Simulation summary

Formula; Symmetry; Case; Method; Remark; Result; experimental value
Ba2CuIO2; R-3m; -; GGA-PBEsol; doubtful; reciprocal of the direction-averaged inverse hole effective mass 4.670 mₑ; -
AlBNSb; Pmm2; -; LDA; -; wavenumber of the lowest-lying optical phonon at the Brillouin zone centre (negative if imaginary) 129.7 cm⁻¹; -
GeK2MgSSe3; Cm; -; r²SCAN; -; "ρ 3.490 g/cm3; ⟨dNN⟩ 2.587 Å; a 6.608 Å; unit cell dimension b 11.28 Å; lattice constant c 6.548 Å; β (conventional cell) 120.1 deg"; -
N3WY; R3c; under 10 GPa pressure; r²SCAN; -; "a 5.489 Å; lattice constant c 13.38 Å; ρ 8.984 g/cm3; ⟨dNN⟩ 1.961 Å; shortest N–neighbor distance in the first coordination shell 1.873 Å; distance from nitrogen to the furthest atom in its first coordination sphere 1.873 Å"; -
stannite-type Cu2Se4SnZn; -; uniaxial [110] strain of -2.4%, laterally clamped; HSE; -; "calculated smallest direct gap 0.701 eV; strain-induced change in total energy 4.847 meV per atom; σ (uniaxial, tension positive) -2.755 GPa"; unstrained Cu2Se4SnZn (I-4): band gap 1.0 eV
Al2GaIn3Sb6; P31m; -0.75% isotropic strain within the (0001) plane; LDA; -; average volume per atom 30.5 Å³ per atom; -
As2CaGa2O7; R32; -; LDA; -; electron effective mass m* 1.42 mₑ; -
ordered BBr0.5I2.5; Pm; -; r2SCAN+D3(BJ); -; wavenumber of the lowest-lying optical phonon at the Brillouin zone centre (negative if imaginary) 25.92 cm⁻¹; -
Li2CdPbO4; I-42m; -; GGA-PBEsol; doubtful; static relative permittivity 11.9; -
wurtzite-derived N3PZn2; -; -2% [100] uniaxial strain; r2SCAN+D3(BJ); -; "average ε∞ 5.021; directionally averaged long-wavelength refractive index 2.241"; -
AuInSn; P4_2/mmc; -; HISS; -; average volume per atom 24.1 Å³ per atom; -
MAX-phase CGaNb2; -; -; HSE12; -; average volume per atom 14.2 Å³ per atom; -
BaCu2Al; R-3m; -; LDA; -; wavenumber of the lowest-lying optical phonon at the Brillouin zone centre (negative if imaginary) 62.74 cm⁻¹; -
ordered Sc0.6Al0.4N; R-3m; +3% isotropic strain within the (0001) plane; r²SCAN; without LO-TO splitting; highest optical phonon frequency at Γ 714 cm⁻¹; -
Bi6Cd4O13; Amm2; in the Ca4Bi6O13 lattice; GGA-PBEsol; -; calculated Eg 1.85 eV; -
SnV2; I4/mmm; -; HSE; -; average volume per atom 15.4 Å³ per atom; -
H2ILa; P-3m1; +1.8% [11-20]/[0001] shear strain; PET-MAD-S 1.6+D3(BJ) (machine-learned potential); without LO-TO splitting; highest optical phonon frequency at Γ 1026 cm⁻¹; -
CaO4W; P2/c; -; GGA-PBEsol; -; average volume per atom 12.7 Å³ per atom; CaO4W (I41/a): volume 13.03 Å³/atom (diffraction)
NiSi2P3; Imm2; -; HSE; -; calculated Eg 0.00 eV; -
Cd2MgTe4Zn; Pmm2; -; GGA-PBEsol; -; "reciprocal of the direction-averaged inverse hole effective mass 0.222 mₑ; VRH shear modulus G 15.11 GPa; E_Hill 40.46 GPa; highest Γ-point phonon frequency of the simulation cell 250.0 cm⁻¹; Cd3ZnTe4–Mg3ZnTe4 mixing energy (Pmm2 endmembers as reference) 0.300 meV per atom; Voigt-Reuss-Hill Poisson ratio ν_VRH 0.338"; -
S3SeWZr; P3m1; -; optB88-vdW; -; "density of states within about 0.2 eV of the Fermi energy 0.295 states/eV per atom; VRH shear modulus G 30.85 GPa; E_Hill 74.66 GPa; elastic stiffness coefficient c11 143.7 GPa; elastic stiffness coefficient c12 25.76 GPa; elastic stiffness coefficient c13 13.00 GPa"; -
BNaO2; I-42d; in the AgBO2 lattice; HSE06+BSE; -; "lowest direct exciton binding energy 1.034 eV; n at 589 nm including e–h interaction 1.701"; unstrained BNaO2 (R-3c): refractive index 1.461 (at 589 nm, least principal value)
WPt; Pmma; -; HISS; -; "transverse elastic wave velocity in the polycrystal 2.988 km s⁻¹; Debye temperature from elastic wave velocities 401.9 K"; -
Ag3PS4; P-43m; +0.5% isotropic strain within the (111) plane; r²SCAN; -; "strain-induced change in total energy 0.235 meV per atom; mean biaxial stress (tension positive) 0.347 GPa"; -